Calculated properties

formula, symmetry, case, experimental value, theory, result
Li-Pt compound LiPt, No. 187, -, "a = 2.728, c = 4.226 Å (diffraction)", DFT (PBE), lattice constant a 2.756 Å; lattice constant c 4.239 Å; density 12.03 g/cm³; mean distance to the nearest neighbour 2.650 Å; shortest distance between two atoms 2.650 Å
HfP, Fm-3m, -, "HfP (hexagonal, P63/mmc): density = 9.78 g/cm³ (theoretical density)", DFT (PBE), lattice constant a 5.238 Å; density 9.678 g/cm³; mean distance to the nearest neighbour 2.619 Å; shortest distance between two atoms 2.619 Å
Pt5S5Se3Te2, No. 8, "Bi_Pt center (next to 1 S, 3 Se and 2 Te), 10% Bi-doped", -, PBE+D3(BJ), lattice constant a 21.73 Å; lattice constant b 3.717 Å; lattice constant c 8.475 Å; mean distance from the doped site to its 6 nearest neighbours 2.848 Å; change in volume per atom 5.398 %
HfTe2, P-3m1, -, "a = 3.951, c = 6.658 Å", PBE+D3(BJ), lattice constant a 3.882 Å; lattice constant c 6.560 Å; density 8.411 g/cm³; mean distance to the nearest neighbour 2.870 Å; mean spacing of the layers 6.560 Å
Li-Pd-Ag-Al compound LiPd4AgAl2, No. 166, "Cd_Al center, 12.5% Cd-doped", -, DFT (PBEsol), lattice constant a 4.304 Å; lattice constant c 21.30 Å; mean distance from the doped site to its 14 nearest neighbours 2.862 Å; change in volume per atom 1.300 %
zinc-blende cadmium oxide, -, -, -, DFT (PBEsol), lattice constant a 5.073 Å
SnSi2Ge3, I-4m2, under +1% of biaxial strain in the (001) plane, -, DFT (PBEsol), lattice constant a 4.085 Å; lattice constant c 17.11 Å
tungsten chromium nitride (W4CrN5), No. 38, "O_N center (site 3 of 5), 10% O-doped", -, DFT (PBEsol), lattice constant a 2.844 Å; lattice constant b 2.831 Å; lattice constant c 24.35 Å; mean distance from the doped site to its 6 nearest neighbours 2.175 Å; change in volume per atom 1.377 %
yttrium gallium nitride (YGa3N4), No. 6, -, -, DFT (PBE), lattice constant a 5.359 Å; lattice constant b 3.366 Å; lattice constant c 5.900 Å; density 5.526 g/cm³; mean distance to the nearest neighbour 1.987 Å; mean distance from Y to its 4 nearest neighbours 2.213 Å
Nb2S3Se, No. 156, "Ta_Nb center (site 4 of 4), 25% Ta-doped", -, PBE+D3(BJ), lattice constant a 3.335 Å; lattice constant c 24.28 Å; mean distance from the doped site to its 6 nearest neighbours 2.526 Å; change in volume per atom 0.184 %
MgZn2O3, P21, "Sb substituting for Mg, 1 in 4", -, DFT (PBE), lattice constant a 3.323 Å; lattice constant b 5.452 Å; lattice constant c 8.686 Å; mean distance from the doped site to its 4 nearest neighbours 2.218 Å; change in volume per atom 4.449 %
Au, Im-3m, "Cu substituting for Au, 1 in 32", -, DFT (PBEsol), lattice constant a 3.232 Å; mean distance from the doped site to its 8 nearest neighbours 2.716 Å; change in volume per atom -0.832 %
ZrNCl, -, "Se substituting for Cl in a sheet, 1 in 8", -, DFT (PBEsol), lattice constant a 3.592 Å; height between the outermost atoms 6.329 Å; mean distance from the doped site to its 6 nearest neighbours 2.991 Å; change in area per atom 0.046 %
thallium indium phosphide (TlInP2), No. 8, (11-20) biaxial strain ε = -2% (a {110} plane of the underlying cubic structure), -, DFT (PBE), lattice constant a 7.245 Å; lattice constant b 4.328 Å; lattice constant c 7.243 Å
hafnium tungsten oxide (HfWO4), No. 123, -, -, DFT (PBEsol), lattice constant a 3.538 Å; lattice constant c 4.865 Å; density 11.62 g/cm³; mean distance to the nearest neighbour 2.130 Å; shortest distance between two atoms 2.122 Å
zirconium titanate, No. 51, -, "ZrTiO4 (orthorhombic, Pbcn): density = 5.15 g/cm³ (theoretical density from unit cell)", r2SCAN meta-GGA, lattice constant a 3.903 Å; lattice constant b 3.887 Å; lattice constant c 10.18 Å; density 4.368 g/cm³; mean distance to the nearest neighbour 1.984 Å; shortest distance between two atoms 1.937 Å
21R-silicon carbide, -, "Al_Si center (site 5 of 7), 14.3% Al-doped", -, DFT (PBEsol), lattice constant a 3.087 Å; lattice constant c 53.91 Å; mean distance from the doped site to its 4 nearest neighbours 1.994 Å; change in volume per atom 2.319 %
magnesium cadmium zinc sulfide (MgCdZn2S4), No. 6, -, -, DFT (PBE), lattice constant a 5.613 Å; lattice constant b 3.967 Å; lattice constant c 7.993 Å
ZrTiCl6, P-31m, -, -, PBE+D3(BJ), lattice constant a 6.266 Å; lattice constant c 5.878 Å
Ti-Ta-Mo compound TiTaMo6, No. 123, "Zr_Ti center, substitution level 1/4", -, DFT (PBE), lattice constant a 4.508 Å; lattice constant c 6.378 Å; mean distance from the doped site to its 8 nearest neighbours 2.787 Å; change in volume per atom 0.980 %
NaCrSe2, R-3m, "Mg substituting for Cr, 14.3% Mg", -, r2SCAN meta-GGA, lattice constant a 3.756 Å; lattice constant c 20.54 Å; mean distance from the doped site to its 6 nearest neighbours 2.699 Å; change in volume per atom 0.964 %
Sr, Im-3m, "Cs substituting for Sr, 6.25% Cs", -, DFT (PBEsol), lattice constant a 4.724 Å; mean distance from the doped site to its 8 nearest neighbours 4.185 Å; change in volume per atom 3.086 %
Fe5Pt2Ni3, P4/mmm, -, -, DFT (PBEsol), lattice constant a 2.592 Å; lattice constant c 17.74 Å
tetragonal TlS, I4/mcm, "Sn substituting for Tl (10-fold site), 1 in 16", -, r2SCAN meta-GGA, lattice constant a 7.755 Å; lattice constant c 6.930 Å; mean distance from the doped site to its 10 nearest neighbours 3.267 Å; change in volume per atom -2.642 %